Calculated properties

1. Sc₃GaAl₂N₆ [Pm, monoclinic], neutral missing nitrogen atom (v_N) (site 6 of 6), supercell of 24 atoms: AM05 computed widest band gap in the vicinity of the Fermi level 0.599 eV, computed energy gap between occupied and unoccupied states 0.000 eV
2. post-perovskite MgGeO3 [Cmcm], Y substituting for Mg, 1 in 6: DFT-PBEsol computed widest band gap in the vicinity of the Fermi level 2.339 eV, computed energy gap between occupied and unoccupied states 0.000 eV [experimental value: undoped MgGeO3 (Pbca): optical gap 5.68 eV (polycrystal, 295 K, diffuse reflectance)]
3. Mn₃WO₆ [R3, rhombohedral], neutral missing manganese atom (v_Mn) (site 2 of 3), supercell of 40 atoms: AM05 computed widest band gap in the vicinity of the Fermi level 0.958 eV, computed energy gap between occupied and unoccupied states 0.958 eV
4. LaH₆P₃O₁₂ [P3, trigonal], silicon incorporated on the phosphorus sublattice (Si_P), 1 out of 9: DFT-r2SCAN (remark: doubtful: the cell isn't fully relaxed) computed widest band gap in the vicinity of the Fermi level 5.179 eV, computed energy gap between occupied and unoccupied states 0.615 eV
5. double perovskite NaLa₂RuO₆, magnesium incorporated on the sodium sublattice (Mg_Na), 1 out of 4: SCAN+rVV10 (remark: not the ground state) computed widest band gap in the vicinity of the Fermi level 0.716 eV, computed energy gap between occupied and unoccupied states 0.000 eV
6. HfSiC2 [P63mc], B substituting for Si (site 2 of 2), 1 in 12: DFT-HSE06 computed widest band gap in the vicinity of the Fermi level 1.274 eV, computed energy gap between occupied and unoccupied states 1.274 eV, M_tot per cell 1 μB, maximum site-projected spin moment 0.320 μB
7. Hg₂As₃Br [C2/c, monoclinic], zinc incorporated on the mercury sublattice (Zn_Hg), 1 out of 12: HSE12 computed widest band gap in the vicinity of the Fermi level 1.666 eV, computed energy gap between occupied and unoccupied states 1.666 eV
8. Ga₂BP₃ [Cm, monoclinic], indium incorporated on the boron sublattice (In_B), 1 out of 6: DFT-HSE06 computed widest band gap in the vicinity of the Fermi level 1.735 eV, computed energy gap between occupied and unoccupied states 1.735 eV
9. GaAl3PAs3 [P3m1], neutral Cu interstitial, 32-atom cell: DFT (LDA) computed widest band gap in the vicinity of the Fermi level 0.379 eV, computed energy gap between occupied and unoccupied states 0.000 eV
10. zincblende HgSe: r2SCANh computed widest band gap in the vicinity of the Fermi level 0.309 eV, computed energy gap between occupied and unoccupied states 0.309 eV [experimental value: band gap 0.0 eV (zero-gap material)]
11. CdSn₂O₂Br₂, sheet: DFT-r2SCAN computed widest band gap in the vicinity of the Fermi level 2.875 eV, computed energy gap between occupied and unoccupied states 2.875 eV
12. CaMgS2O8 [P-3m1]: DFT-HSE06 computed widest band gap in the vicinity of the Fermi level 7.812 eV, computed energy gap between occupied and unoccupied states 7.812 eV
13. H₂MnAsO₅ [C2/c, monoclinic], neutral missing hydrogen atom (v_H), supercell of 36 atoms: DFT-HSE06 (remark: not the ground state) computed widest band gap in the vicinity of the Fermi level 2.971 eV, computed energy gap between occupied and unoccupied states 2.971 eV, M_tot per cell 15 μB, maximum site-projected spin moment 3.468 μB
14. ordered Sn₀.₅Ge₂.₅N₄ [I-4, tetragonal], neutral tin-on-germanium antisite defect (Sn_Ge) (site 2 of 2), supercell of 28 atoms: N12 computed widest band gap in the vicinity of the Fermi level 1.410 eV, computed energy gap between occupied and unoccupied states 1.410 eV
15. Pb₆S₂Se₃Te [Pm, monoclinic], germanium incorporated on the lead sublattice (Ge_Pb) (site 5 of 6), 1 out of 12: DFT-HSE06 computed widest band gap in the vicinity of the Fermi level 1.008 eV, computed energy gap between occupied and unoccupied states 1.008 eV
16. ScGa₄AlN₆ [P3m1, trigonal], neutral scandium-on-gallium antisite defect (Sc_Ga) (site 1 of 4), supercell of 36 atoms: DFT (LDA) computed widest band gap in the vicinity of the Fermi level 2.630 eV, computed energy gap between occupied and unoccupied states 2.630 eV